Simulation summary

[HSE06] NaCaBeF₅ (C2/c): calculated electronic band gap = 8.88 eV
[GW (G0W0@r²SCAN)] fergusonite LaNbO₄: calculated electronic band gap = 5.84 eV [lab value: optical gap = 4.35 eV (from a fit that allows for excitons, at an unstated temperature, by diffuse reflectance, on a powder)]
[HSE06] AmOF (R3̄m): calculated electronic band gap = 3.52 eV
[r²SCAN+rVV10] Rb₂PbO₂ (P1̄): calculated electronic band gap = 2.12 eV
[HSE06] BaGdAuSe₃ (Cmcm): calculated electronic band gap = 1.95 eV
[HSE06] Fr5RbH6 (C2/m): calculated electronic band gap = 2.87 eV
[HSE06] MgMn₄O₈ (Pc): calculated electronic band gap = 2.07 eV
[r2SCAN] Sc₄Hf₂C₃S₃ (C2/c): calculated electronic band gap = 0.00 eV
[HSE06] K4Ru2OCl10 (I4/mmm): calculated electronic band gap = 1.57 eV
[HSE06] Cs₃AuF₇ (P4/mbm): calculated electronic band gap = 2.13 eV
[HSE06] SrNi5Sn3 (Cmcm): calculated electronic band gap = 0.00 eV
[HSE06] Ca₃Si₃O₈(OH)₂ (P1̄): calculated electronic band gap = 6.63 eV
[HSE06] Nb₃SIBr₃Cl₃ (P3m1): calculated electronic band gap = 1.68 eV
[HSE06] LaNpCl6 (P-6): calculated electronic band gap = 3.89 eV
[HSE06] Fr₂NaEuCl₆ (Fm3̄m): calculated electronic band gap = 2.51 eV
[r2SCAN] V₄Cr₃Ga (P4/mmm): calculated electronic band gap = 0.00 eV